First-principles data

When ZrSnSi₂O₈ (Pm) (on the lattice of ZrTiSi2O8) is calculated with PBEsol, the calculated energy band gap is 3.48 eV.
Experimentally, Nb (Im-3m) at ambient pressure has a volume of 18.07 Å³/atom (diffraction). When niobium (at 15 GPa) is calculated with r2SCAN, the volume is 16.7 Å3/atom.
We ran PBE on Li3Ag3Sn2 (Pmm2) (+2% biaxial strain in the (001) plane) and found that its calculated energy band gap is 0.00 eV.
When TaWC₂ (P4/mmm) is calculated with PBEsol, the density of states within about 0.2 eV of the Fermi energy is 0.408 states/eV per atom and the Fermi-surface average of vF is 8.158 10⁵ m/s.
When Ba2SrTi3O9 (Cmmm) (+2.4% uniaxial strain along [100]) is calculated with PBE, the E_strain is 5.819 meV per atom and the tension-positive uniaxial stress is 6.195 GPa.
When an isolated sheet of tantalum disulfide (-1% biaxial strain in its plane) is calculated with MS2, the density of states within about 0.2 eV of the Fermi energy is 0.729 states/eV per atom, the E_strain is 3.560 meV per atom and the mean in-plane stress (σxx + σyy)/2 (negative in compression) is -1.751 N/m.
We ran PBE+D3(BJ) on rock-salt lutetium monotelluride and found that its density of states within about 0.2 eV of the Fermi energy is 0.531 states/eV per atom and its Fermi-surface average of vF is 8.429 10⁵ m/s.
We ran PBEsol on Zn₂SeTe (P3m1) (at 6 GPa) and found that its volume is 23.0 Å3/atom.
When tin nitride (P31c) is calculated with r2SCAN (remark: doubtful), the hole eff. mass (directional harmonic avg.) is 1.492 m0.
We ran PBEsol on C₅Si (P3m1) and found that its lattice constant a is 2.715 Å, its c-axis lattice parameter is 6.754 Å, its calculated density is 3.395 g/cm³, its average nearest-neighbour interatomic distance is 1.585 Å, its shortest center-to-vertex distance in the C coordination polyhedron is 1.525 Å and its longest C–neighbour distance in the first coordination sphere is 1.649 Å.
We ran PBEsol on Ga₃AlAs₄ (P3m1) (+3.6% uniaxial strain along [0001]) and found that its E_strain is 12.26 meV per atom and its tension-positive uniaxial stress is 4.713 GPa.
When SnAl4 (I4/mmm) is calculated with vdW-DF-cx, the calculated energy band gap is 0.00 eV.
When FeCo₂Ni (P4/mmm) (+2% uniaxial strain along [100], other dimensions held) is calculated with PBE, the net magnetization is 1.56 μB/atom.
When thallium monoselenide (P6₃/mmc) (-0.5% biaxial strain in the (0001) plane) is calculated with PBE+D3, the density of states within about 0.2 eV of the Fermi energy is 0.519 states/eV per atom and the Fermi-surface average of vF is 5.534 10⁵ m/s.
In experiments on Ni3Fe (phase not stated), the Debye temperature is 400 K (calorimetric, approximate value, specific heat). We ran PBEsol on L12 Ni₃Fe and found that its elastic-constant Debye temperature TD is 521.0 K.
When double perovskite Ba₂ZnMoO₆ is calculated with PBEsol, the volume is 13.1 Å3/atom.